First-principles data

When trigonal W2TiMoTe8 (space group P3m1) is calculated with SCAN+rVV10 (remark: doubtful: it includes the strain energy of another functional's geometry), the E_form is -0.2 eV per atom. We ran DFT-HSE06 on NiAgIr6 (space group P4/mmm) and found that its E_form is 0.3 eV per atom. We ran DFT-r2SCAN on PbZnSTe (space group I-4m2) and found that its E_form is -0.4 eV per atom. We ran DFT-PBEsol on triclinic In4Hf2SiO12 (space group P1) and found that its E_form is -2.4 eV per atom. We ran AM05 on tetragonal LaRh2Si2 (space group I4/mmm) (remark: doubtful: it includes the strain energy of another functional's geometry) and found that its E_form is -1.1 eV per atom. When cubic LiCu3 (space group Pm-3m) is calculated with RPA@r²SCAN, the E_form is 0.0 eV per atom. When rhombohedral Y2CoTiO6 (space group R-3) is calculated with r²SCAN-L (remark: doubtful: it includes the strain energy of another functional's geometry), the E_form is -3.0 eV per atom. We ran PET-OMat-S (machine-learned potential) on trigonal CoAu5In2Bi2 (space group P3m1) and found that its E_form is 0.0 eV per atom. When Ta2W7 (space group P-3m1) is calculated with RPA@r²SCAN, the E_form is -0.1 eV per atom. When VRuCoNi (space group Pmmm) is calculated with RPA@PBEsol (remark: doubtful: it includes the strain energy of another functional's geometry), the E_form is -0.1 eV per atom. We ran DFT-PBEsol on Ge5SSe3Te (space group I4mm) and found that its E_form is -0.2 eV per atom. We ran DFT-PBEsol on tetragonal Ba2Pd4AuSb3 (space group P-4m2) and found that its E_form is -0.7 eV per atom. We ran DFT-r2SCAN on tetragonal Sr4PbTe5 (space group I4/mmm) and found that its E_form is -1.7 eV per atom. When trigonal In3HfRh8 (space group P3m1) is calculated with r²SCAN+SOC, the E_form is -0.3 eV per atom. We ran rVV10 on tetragonal BaSrPb (space group P4/nmm) and found that its E_form is -0.5 eV per atom. When tetragonal Ti4RuRh (space group P4/mmm) is calculated with SevenNet-0 (machine-learned potential), the E_form is -0.6 eV per atom. We ran LAK on monoclinic Pb3ZrTi2O9 (space group Cm) (remark: doubtful: it includes the strain energy of another functional's geometry) and found that its E_form is -2.7 eV per atom. We ran SevenNet-0 (machine-learned potential) on IrNi6Cu (space group P4/mmm) and found that its E_form is 0.0 eV per atom. When orthorhombic CaVS3 (space group Pnma) is calculated with DFT-PBEsol, the E_form is -1.3 eV per atom. We ran DFT (LDA) on cubic Mg2Cu (space group Fm-3m) and found that its E_form is 0.2 eV per atom. When Mg2Cu (Fddd) is measured, the formation enthalpy is -26.4 kJ/mol (powder, solution calorimetry in liquid tin). When monoclinic Bi4As4Se8TeS3 (space group Pm) is calculated with rev-vdW-DF2, the E_form is -0.2 eV per atom. When hexagonal CaHOBr (space group P63mc) is calculated with MACE-MPA-0 (machine-learned potential), the E_form is -2.2 eV per atom. When hexagonal hafnium digermanide (space group P6/mmm) is calculated with vdW-DF3-opt2, the E_form is 0.0 eV per atom. When tetragonal VMo5Si2 (space group P-4m2) is calculated with RPA@r²SCAN, the E_form is -0.3 eV per atom.